DFT results

Crystal, Space group, Case, Functional, Remark, Result, expt.
Ti3InO, Cmcm, -, r²SCAN, -, compression modulus 141 GPa, -
Li3CdZn2In3As3P3, Pmm2, -, r²SCAN, -, shear modulus 38 GPa; Young modulus 94 GPa, -
ordered MgSe0.2S0.8, I-4m2, "temperature: 300, grain: 20", "Boltzmann equation in PET-MAD, on a structure that the potential relaxed and DFT didn't", -, "coherence (tunnelling) conductivity normalised to total κL at 300 K (BTE, MLIP force constants) 0.77 %; relative weight of the four-phonon channel in the scattering of phonons that carry heat, from MLIP-based Boltzmann transport at 300 K 9.7 %; Λ50 at 300 K (phonon BTE, MLIP) 57.7 nm; κL along a at 300 K (MLIP, BTE) 23.10 W m⁻¹ K⁻¹; b-axis lattice thermal conductivity at 300 K (machine-learned interatomic potential, phonon BTE) 23.10 W m⁻¹ K⁻¹; c-axis phonon thermal conductivity κph at T = 300 K (Boltzmann transport equation, MLFF) 12.32 W m⁻¹ K⁻¹", -
MgCoGa4, Pmma, -, r²SCAN, -, volumetric mass density 6.37 g/cm³; energy relative to competing phases 23 meV/atom; cohesive energy Ec 3.13 eV/atom; N(EF) 0.20 per eV per atom, -
BiInCs2, I41cd, -, HSE06, -, theoretical direct band gap 0.90 eV; theoretical Eg (with SOC) 0.84 eV, -
Ti4Sr4O11, P4/mmm, -, r²SCAN, -, ΔHf -3.34 eV/atom, -
Ta2Au3Cu3Te8, R3m, "temperature: 600, bands: hse06, carriers: holes, doping: 19", "strained cells' levels (r²SCAN, without spin-orbit coupling)", -, valence-band deformation potential 1.2 eV, -
Mg2HfTiO6, R3, -, r²SCAN, -, compression modulus 166 GPa, -
Ta9As, Cmcm, -, r²SCAN+rVV10, -, ΔHf -0.15 eV/atom, -
η-Mn3N2, I4/mmm, -, r²SCAN, -, volumetric mass density 6.05 g/cm³; energy relative to competing phases -57 meV/atom; cohesive energy Ec 4.44 eV/atom; N(EF) 0.28 per eV per atom, -
SnY2S5, Imm2, -, r²SCAN, -, shear modulus 23 GPa; Young modulus 58 GPa, -
KCuGeS3, C2/c, -, r²SCAN, -, theoretical Eg 0.44 eV, -
zinc blende MgS, -, -, r²SCAN, -, volumetric mass density 2.06 g/cm³; energy relative to competing phases 31 meV/atom; cohesive energy Ec 3.98 eV/atom, "MgS (Fm-3m): density 2.66 g/cm³ (calculated from X-ray cell), cohesive energy 4.04 eV per atom (with the zero-point energy taken out)"
Mn2NiGeO6, R3, -, r²SCAN+U, -, shear modulus 87 GPa; Young modulus 227 GPa, -
MnAl2CrN4, I-4, (110) surface, r²SCAN, may be polar, specific surface energy 1.98 J/m^2, -
FeCoN2, P-4m2, -, r²SCAN, -, shear modulus 53 GPa; Young modulus 141 GPa, -
GaNi3B, Pm-3m, -, r²SCAN, -, ΔHf -0.18 eV/atom, -
In3S4, R-3m, -, r²SCAN, -, "vF (rms) 8.49 10⁵ m/s; unscreened plasma frequency along a 4.08 eV; plasma frequency along the b axis 4.08 eV; ħω_p,c 0.87 eV", -
MnCoTl2O6, P21/c, carriers: electrons, HSE06, without spin-orbit coupling, smallest HSE06 direct gap between the first and second conduction bands near the band edge 1.14 eV; smallest HSE06 direct gap between the first and second conduction bands near the band edge (up to 5 eV) 1.14 eV, -
YAlC, Cmcm, -, r²SCAN, -, phonon-limited electrical resistivity at 300 K in the lowest-resistivity direction 14.18 μΩ·cm, -
HfSr2O4, P42/ncm, -, r²SCAN, -, theoretical direct band gap 4.45 eV, -
AlLaTeO6, P312, -, HSE06, -, theoretical Eg 5.62 eV, -
Sc5O4N, I4/m, -, r²SCAN, -, ΔHf -2.98 eV/atom, -
BeLiN, P4/nmm, -, vdW-DF3-opt2, -, volume 7.1 A^3/atom, BeLiN (P21/c): volume 8.58 Å³/atom (diffraction)